DFT results

Task: estimate the DFT (LDA) result for CoCdSb2S2 (space group #6).
Answer: cell length a 5.159 angstrom, lattice parameter b 3.720 angstrom, c lattice constant 6.206 angstrom, calculated density 6.679 g cm⁻³, nearest-neighbor distance averaged over all atoms 2.390 angstrom and lattice angle β of the conventional cell 91.32 °

Q: What does revPBE give for MoReS2Te2 (space group #187)?
A: The density of states N(E) averaged over approximately E_F ± 0.2 eV is 0.444 states/eV per atom.

Task: estimate the DFT (r2SCAN) result for GaAlPSb (space group #8).
Answer: theoretical smallest direct gap 0.851 eV

Task: estimate the DFT (PBE) result for RuAg (space group #166) (remark: doubtful).
Answer: net magnetic moment μ 0.4 μB per atom

Task: estimate the DFT (PBE) result for NbMoN2 (space group #164) (-3% [0001] uniaxial strain, lateral dimensions fixed).
Answer: density of states N(E) averaged over approximately E_F ± 0.2 eV 0.371 states/eV per atom

Task: estimate the r²SCAN+rVV10 result for B3N2P (space group #38) (remark: doubtful: it includes the strain energy of another functional's geometry).
Answer: E_f -0.4 eV atom⁻¹

Q: What does MACE-MPA-0 (machine-learned potential) give for MgCd2HgSe4 (space group Pmm2) (+3% uniaxial strain along [010])?
A: The E(ε) − E(0) is 3.145 meV per atom and the uniaxial stress (tension positive) is 1.129 GPa.

Q: What does DFT (PBEsol) give for wurtzite indium mononitride (space group #186)?
A: The calculated density is 6.901 g cm⁻³, the nearest-neighbor distance averaged over all atoms is 2.157 angstrom, the cell length a is 3.539 angstrom, the c lattice constant is 5.716 angstrom and the mean distance d_avg of the 4 nearest atoms from the N site is 2.159 angstrom.
When it is measured, the density is 6.88 g/cm³ (wurtzite, 300 K) and a = 3.548, c = 5.703 Å.

Task: estimate the PBE+U result for La2MnVO6 (space group P4/mmm).
Answer: net magnetic moment μ 0.6 μB per atom

Task: estimate the MACE-MPA-0 (machine-learned potential) result for HfZrSiGe (space group Pmma) (remark: doubtful).
Answer: elastic Debye temperature θ_D 267.9 K

Q: What does DFT (PBE) give for PbCdTe2 (space group #156) (remark: doubtful)?
A: The reciprocal of the direction-averaged inverse hole effective mass is 0.519 m_e.

Task: estimate the DFT (PBEsol) result for CSi9 (space group #119).
Answer: cell volume per atom 18 Å³ per atom

Task: estimate the DFT (LDA) result for lithium niobite (LiNbO2) (at 4.5 GPa).
Answer: reciprocal of the direction-averaged inverse hole effective mass 0.597 m_e

Q: What does LAK give for LaBi2FeO6 (space group R3) (remark: doubtful)?
A: The reciprocal of the direction-averaged inverse hole effective mass is 1.875 m_e.

Q: What does DFT (LDA) give for CaZnSi2O6 clinopyroxene (remark: doubtful: it includes the strain energy of another functional's geometry)?
A: The E_f is -2.9 eV atom⁻¹.

Task: estimate the PBE+U result for EuGe4Si2 (space group #63).
Answer: cell volume per atom 22 Å³ per atom

Task: estimate the DFT (PBEsol) result for BSbO4 (space group I-4) (remark: doubtful).
Answer: reciprocal of the direction-averaged inverse hole effective mass 3.204 m_e

Task: estimate the r²SCAN+rVV10 result for Na2CoSnO4 (space group #12) (-1% biaxial strain parallel to (001)).
Answer: net magnetic moment μ 0.4 μB per atom

Q: What does GFN1-xTB (tight binding) give for GaAlP2 (space group R3m)?
A: The bulk elastic modulus is 69 GPa.

Q: What does WC give for KYHf2Te6 (space group #38)?
A: The cell volume per atom is 35 Å³ per atom.

Q: What does AM05 give for GeSb2SeTe3 (space group Imm2)?
A: The E_f is 0.0 eV atom⁻¹.

Q: What does DFT (PBE) give for GaB2Sb3 (space group P3m1)?
A: The theoretical VBM–CBM gap is 0.0 eV.

Task: estimate the PET-OMAD-S (machine-learned potential) result for Ga2Al2N3As (space group #8) (+1.5% [001] uniaxial strain, lateral dimensions fixed).
Answer: E(ε) − E(0) 2.154 meV per atom and uniaxial stress (tension positive) 3.377 GPa

Q: What does DFT (PBEsol) give for FePt3Ni2 (space group P2/m) (+0.8% biaxial strain in the (001) plane)?
A: The d_max from Pt to its first coordination shell is 2.699 angstrom and the lattice strain perpendicular to the (001) planes is -0.583 %.

Q: What does PET-OMat-S (machine-learned potential) give for FeAu7 (space group #139) ([110] axis strained uniaxially by +2%)?
A: The E(ε) − E(0) is 0.494 meV per atom and the uniaxial stress (tension positive) is 0.511 GPa.

Task: estimate the DFT (LDA) result for Hf5C3Ta2 (space group #12) (at 3 GPa).
Answer: density of states N(E) averaged over approximately E_F ± 0.2 eV 0.655 states/eV per atom

Task: estimate the DFT (PBE) result for CuGaSSe (space group #9) (at 2 GPa).
Answer: theoretical VBM–CBM gap 0.7 eV
Experiment gives CuGaSSe (I-42d) at ambient pressure a band gap of 2.08 eV (experimental value quoted from Samanta).

Task: estimate the RPBE result for scandium orthoaluminate (space group #8) (remark: doubtful).
Answer: conduction-band effective mass 1.70 m_e

Task: estimate the DFT (PBE) result for NaBiTeSe (space group #156) (17% unlike-species pairs, P3m1 ordering).
Answer: energy measured from that of the P3m1 ordering with an unlike-pair fraction of 33% 1.836 meV per atom

Q: What does HSE06@PBE give for W3MoS8 (space group P-6m2) (-2.25% biaxial strain in the (0001) plane)?
A: The theoretical VBM–CBM gap is 1.4 eV.
In the lab, Mo0.25W0.75S2 (alloy, P63/mmc) shows a band gap of 2.27 eV (1 layer, 300 K, scanning tunnelling spectroscopy).

Task: estimate the DFT (PBE) result for CaAu2Si2 (space group #139) (in the unit cell of LaAu2Si2).
Answer: density of states N(E) averaged over approximately E_F ± 0.2 eV 0.285 states/eV per atom, intraband plasma frequency ω_p (isotropic average) 5.447 eV, ω_p (basal plane) 5.124 eV, intraband plasma frequency ω_p (E ∥ c) 6.041 eV, ρ_0λ averaged over transport directions 15.38 10⁻¹⁶ Ω m² and resistivity–mean free path product in the basal plane 17.24 10⁻¹⁶ Ω m²

Q: What does HSE06@PBE give for Ga2AlAs3 (space group #44) (+4.5% biaxial strain parallel to (001))?
A: The theoretical smallest direct gap is 0.911 eV.